Computed values

## AlCoRuNb (space group Pmmm)
PET-OMat-S (machine-learned potential) results
K0: 198 GPa

## PdPtRhV (space group P4mm)
PET-OMat-S (machine-learned potential) results
K0: 201 GPa

## MnSi (space group Pm-3m)
DFT (LDA) results
K0: 260 GPa
experiment: MnSi (P213): bulk modulus = 167 GPa (X-ray diffraction in a diamond anvil cell)

## Zn2PSb3 (space group Cmc21)
PET-OMAD-S (machine-learned potential) results
K0: 52 GPa

## NiFe7 (space group Cmmm)
PET-OMat-S (machine-learned potential) results
K0: 140 GPa

## Ag2PtY3 (space group P4/mmm)
DFT (r2SCAN) results
K0: 84 GPa

## CuAg2Co (space group P4/mmm)
SevenNet-0 (machine-learned potential) results
K0: 99 GPa

## Cd3Au4Zr2 (space group P-3m1)
PET-MAD-S 1.6 (machine-learned potential) results
K0: 106 GPa

## NiPtHf2Si2 (space group R3m)
DFT (PBEsol) results
K0: 169 GPa

## Sr2TeCl2 (space group P-3m1)
r2SCAN+D3(BJ) results
K0: 38 GPa

## PdCo4Ni (space group P3m1)
PET-OMat-S (machine-learned potential) results
K0: 180 GPa

## MgGeN2 (space group R-3m)
DFT (r2SCAN) results
K0: 209 GPa

## FePdSrP2 (space group F222)
PET-OMat-S (machine-learned potential) results
K0: 58 GPa

## NpCs2Cl6 (space group Fm-3m)
DFT (r2SCAN) results
remark: doubtful
K0: 11 GPa

## Ti4Y3GdO12 (space group Pm)
SevenNet-0 (machine-learned potential) results
remark: not the ground state
K0: 166 GPa

## Kr (space group R-3m)
HSE06+D3 results
K0: 2 GPa
experiment: Kr (solid, Fm-3m): bulk modulus = 3.44 GPa